| formula | symmetry | case | functional | remark | result | observed |
|---|---|---|---|---|---|---|
| lithium titanium vanadium oxide (Li$_2$Ti$_3$VO$_8$) | P6$_3$mc | - | PBE+U | - | max. atomic spin moment m$_s$ 2.500 μ_B | - |
| Al$_3$Mn intermetallic | Pm$\bar{3}$m | - | PBEsol | - | computed E$_{gap}$ 0.00 eV | Al3Mn (phase not stated): band gap 0 eV (metallic, no gap) |
| CSnO$_4$ | R$\bar{3}$m | pressurized to 8 GPa | PBE | doubtful | density of states N(E) averaged over approximately E$_F$ ± 0.4 eV 0.378 states/eV per atom | - |
| 1T-HfSe$_2$ | P$\bar{3}$m1 | - | HSE06@PBE | - | computed minimum direct band gap 2.281 eV | smallest direct gap 2.02 eV (1T, reflectivity) |
| TiMoRu3Ir3 | P4mm | - | r2SCAN | - | density of states N(E) averaged over approximately E$_F$ ± 0.2 eV 0.787 states/eV per atom | - |
| GeO$_2$ | C2 | - | PBEsol | doubtful | average distance from each atom to its closest neighbor 1.766 angstrom; average distance from the Ge site to its 4 nearest neighbors 1.771 angstrom | - |
| niobium selenide (NbSe$_2$) | - | 2D form | r2SCAN | - | work function φ 5.71 eV | - |
| Sb$_4$As$_3$I$_3$ | C2/m | -2% biaxial strain parallel to (001) | PBE+D3(BJ) | - | unit-cell edge length a 20.84 angstrom; b 3.942 angstrom; lattice parameter c 7.109 angstrom; density 6.214 g/cm^3; average distance from each atom to its closest neighbor 2.797 angstrom; shortest bond length from Sb to its first coordination sphere 2.779 angstrom | - |
| yttrium indium gallium oxide (Y$_2$InGaO$_6$) | P$\bar{6}$m2 | pressurized to 12 GPa | HSE06@PBE | - | computed E$_{gap}$ 4.28 eV | - |
| tin germanide (SnGe) | F$\bar{4}$3m | - | LDA | - | density of states N(E) averaged over approximately E$_F$ ± 0.2 eV 0.058 states/eV per atom | - |
| rubidium selenide (Rb$_2$Se$_3$) | Cmc2$_1$ | uniaxial strain ε = -0.75% along [010] | HSE06@PBE | - | computed E$_{gap}$ 1.35 eV | - |
| sodium niobium oxide (Na$_3$NbO$_8$) | I$\bar{4}$2m | - | PBEsol | - | electron band mass 2.17 mₑ | - |
| vanadium molybdenum nitride (VMoN$_2$) | P$\bar{3}$m1 | -1.2% biaxial strain parallel to (0001) | MACE-MPA-0 (machine-learned potential) | - | volume 9.4 Å^3/atom | - |
| Zn$_2$SSe | P$\bar{4}$m2 | - | rev-vdW-DF2 | - | volume 21.7 Å^3/atom | - |
| TaNbO5 | P1 | P1 order with 67% unlike pairs | MACE-MPA-0 (machine-learned potential) | - | heat of formation -2.89 eV/atom | - |
| TaMo intermetallic | Cmmm | - | PBE | - | density of states N(E) averaged over approximately E$_F$ ± 0.2 eV 0.714 states/eV per atom; Fermi-surface average of v$_F$ 6.584 10⁵ m/s | - |